[DFT-PBEsol] Nb5TiC3 (R3): average volume per atom = 13.6 Å³/atom
[r2SCAN+D4] KAgO2 (C2/c), +1.5% biaxial strain in the (001) plane (remark: without LO-TO splitting): maximum zone-center phonon frequency (no LO-TO splitting) = 597 1/cm
[PBEsol+U] AgZnPO4 (I-4), +0.8% biaxial strain in the (001) plane (remark: without LO-TO splitting): maximum zone-center phonon frequency (no LO-TO splitting) = 994 1/cm
[r2SCAN+D3(BJ)] 1T-SiTe2 (P-3m1), +1% uniaxial strain along [11-20]: mean Fermi velocity ⟨vF⟩ = 5.084 10⁵ m/s, strain energy = 0.362 meV atom⁻¹, uniaxial normal stress (compression negative) = 0.415 GPa
[DFT-r2SCAN] ScInLi2Se3S (P1): density = 3.605 g/cc, mean nearest-neighbor separation = 2.502 Å, unit-cell parameter a = 5.908 Å, cell length b = 5.940 Å, unit cell dimension c = 7.153 Å, average nearest-neighbor distance at the 4-coordinate Li site = 2.547 Å
[DFT-HSE06] In3CuSr2 (Cm): ΔEf = -0.41 eV per atom
[DFT-HSE06] Li6YLuP4 (C2/m), on the lattice of Li6YLuAs4: calculated band gap = 0.98 eV
[mTASK] Ca3SSe2 (P-3m1): hole effective mass (harmonic mean over directions) = 0.577 m_e
[DFT-PBEsol] PtCu2Ag (Ama2) (remark: without LO-TO splitting): maximum zone-center phonon frequency (no LO-TO splitting) = 229 1/cm
[vdW-DF-C09] trigonal BaSi2 (P-3m1): average volume per atom = 25.1 Å³/atom; vs measured: volume = 25.20 Å³/atom (diffraction)
[DFT-r2SCAN] Zn3CdCa2Te6 (P3m1) (remark: without LO-TO splitting): maximum zone-center phonon frequency (no LO-TO splitting) = 243 1/cm
[rev-vdW-DF2] Hf3Se2S3Te (P1): average volume per atom = 25.0 Å³/atom
[DFT-r2SCAN] WMoNiAl (F-43m): density = 10.71 g/cc, mean nearest-neighbor separation = 2.640 Å, unit-cell parameter a = 6.097 Å, average nearest-neighbor distance at the 8-coordinate W site = 2.640 Å
[DFT-r2SCAN] B2NAs (P-4m2), under 5 GPa: average volume per atom = 9.4 Å³/atom
[DFT-PBEsol] Ta4Nb3HfGe4 (Amm2): calculated band gap = 0.00 eV
[optB88-vdW] GaMoNbSc (P4mm): ΔEf = -0.28 eV per atom
[PET-OMAD-S (machine-learned potential)] layered hexagonal MoMgN2, under 12 GPa: isotropic shear modulus μ (Hill approximation) = 223.3 GPa, Young's modulus (Voigt–Reuss–Hill average) = 538.9 GPa, elastic constant C11 = 625.0 GPa, elastic constant C12 = 186.5 GPa, elastic constant C13 = 131.8 GPa, elastic constant C33 = 608.8 GPa
[DFT-r2SCAN] AcCsOSe (R3m): ΔEf = -2.31 eV per atom
[DFT-PBEsol] ZnAgAu2 (P4/mmm): average DOS within approximately ±0.2 eV of the Fermi level = 0.272 states/eV per atom, mean Fermi velocity ⟨vF⟩ = 10.46 10⁵ m/s
[rVV10] ZrVS4 (P2/m): average nearest-neighbor distance at the 6-coordinate Zr site = 2.559 Å
[DFT-r2SCAN] Bi7Hg4Sb (P3m1): density = 9.911 g/cc, mean nearest-neighbor separation = 3.115 Å, unit-cell parameter a = 8.986 Å, unit cell dimension c = 5.719 Å, average bond length from Sb to its 6 closest atoms = 3.119 Å, average bond length from Bi to its 6 closest atoms = 3.197 Å
[DFT-PBEsol] Ag2SCl6 (C2/m): direction-averaged optical dielectric constant = 5.684, static refractive index n(0) averaged over directions = 2.384
[DFT-HSE06] CrW3 (Fm-3m): average DOS within approximately ±0.2 eV of the Fermi level = 0.389 states/eV per atom, isotropic shear modulus μ (Hill approximation) = 161.5 GPa, Young's modulus (Voigt–Reuss–Hill average) = 412.9 GPa, elastic constant C11 = 572.4 GPa, elastic constant C12 = 179.8 GPa, elastic constant C44 = 141.7 GPa
[DFT-PBEsol] GaIn3AsN2Sb (Cm): average DOS within approximately ±0.4 eV of the Fermi level = 0.172 states/eV per atom